DFT results

According to BEEF-vdW, AgAl3 in Cmcm has a volume of 17.0 A^3/atom.
At the HSE06 level, Pd2Ti in I4/mmm (uniaxial strain ε = -3% along [001]) shows a volume of 15.0 A^3/atom.
According to rVV10, MoReSSe3 in P3m1 has a lowest q = 0 optical phonon frequency ν_opt (minus sign if imaginary) of 24.60 cm-1.
According to OFR2, PdNb2 in Fmmm (+1% equibiaxial strain in (100)) has a density of electronic states g(E) within roughly 0.2 eV on either side of the Fermi level of 0.727 states/eV per atom, a ⟨vF⟩ of 5.053 10⁵ m/s, a total energy per atom referenced to zero strain of 1.581 meV/atom and an avg. in-plane stress (+ = tension) of 1.683 GPa.
At the SG4 level, Bi2BeCs4 in R-3m shows a calculated energy band gap of 0.76 eV.
According to HSE06, Li3SbSe4 in I-42m has a volume of 25.3 A^3/atom.
At the PBEsol level, Co5NiTi in P4/mmm shows an elastic stiffness c13 of 171.2 GPa, an elastic stiffness c33 of 203.2 GPa, an elastic stiffness c44 of 89.00 GPa, a maximum spin magnetic moment on a single atom of 1.545 Bohr magnetons and a Poisson's ratio (Voigt–Reuss–Hill average) of 0.382.
At the TPSSh level, AuIrTe2 in R-3m shows a calculated energy band gap of 0.67 eV.
According to PBEsol, Sn2Ba in P-3m1 (remark: without LO-TO splitting) has an ω_max(Γ) of 155 cm-1.
At the PET-OMat-S (machine-learned potential) level, ZnAgBa4 in P4/mmm shows a bulk elastic modulus of 13 GPa.
According to LDA (VWN), InNiBi in F-43m (on the lattice of InNiSb) has a density of electronic states g(E) within roughly 0.2 eV on either side of the Fermi level of 0.388 states/eV per atom, a ⟨vF⟩ of 8.035 10⁵ m/s and a maximum spin magnetic moment on a single atom of 0.000 Bohr magnetons.
At the SevenNet-l3i5 (machine-learned potential) level, InNi2Ga in P4/mmm shows a lowest q = 0 optical phonon frequency ν_opt (minus sign if imaginary) of 89.89 cm-1.
At the r2SCAN+D4 level, Na2CdI4 in Cmmm (remark: without LO-TO splitting) shows an ω_max(Γ) of 173 cm-1.
At the r2SCAN level, PdSrP in P-6m2 shows a ρ of 5.644 g/cm³, an avg. NN distance rNN of 2.681 Å, a lattice constant a of 4.131 Å, a c-axis lattice parameter of 4.479 Å and a Pd-site bond length averaged over the 3 nearest neighbours of 2.385 Å.
According to PBEsol, ZrSc2N2 in R-3m has a bulk elastic modulus of 139 GPa.
At the r2SCAN level, NiB4 in R-3m (+1% equibiaxial strain in (0001)) shows a lowest q = 0 optical phonon frequency ν_opt (minus sign if imaginary) of 279.4 cm-1.
Experiment gives unstrained Pd3Ti (Pm-3m) a volume of 13.94 Å³/atom (diffraction). According to PBEsol, L12 Pd3Ti (-1.5% equibiaxial strain in (111)) has a volume of 14.2 A^3/atom.
At the PBEsol level, BiCuLa2S5 in Ima2 shows a volume of 20.9 A^3/atom.
At the PET-MAD-S 1.6 (machine-learned potential) level, AlZr3C in Pm-3m shows a longitudinal sound velocity vl (polycrystalline) of 6.560 km/s, a shear sound speed (polycrystalline) of 3.886 km/s and an elastic-constant Debye temperature TD of 484.4 K.
According to HSE06, Pd2B in Pnnm (remark: without LO-TO splitting) has an ω_max(Γ) of 573 cm-1.
At the MACE-MPA-0 (machine-learned potential) level, RuHf2Ta2 in I4/mmm shows a lowest q = 0 optical phonon frequency ν_opt (minus sign if imaginary) of 66.72 cm-1.
According to EAM (force field), AlNi7 in I4/mmm (-0.75% equibiaxial strain in (100)) has a volume of 10.9 A^3/atom.
At the r2SCAN level, PdCo2FeN in P4/mmm shows a lowest q = 0 optical phonon frequency ν_opt (minus sign if imaginary) of 156.4 cm-1.
According to LDA (VWN), SrMg2InSn in I4mm has a calculated energy band gap of 0.00 eV.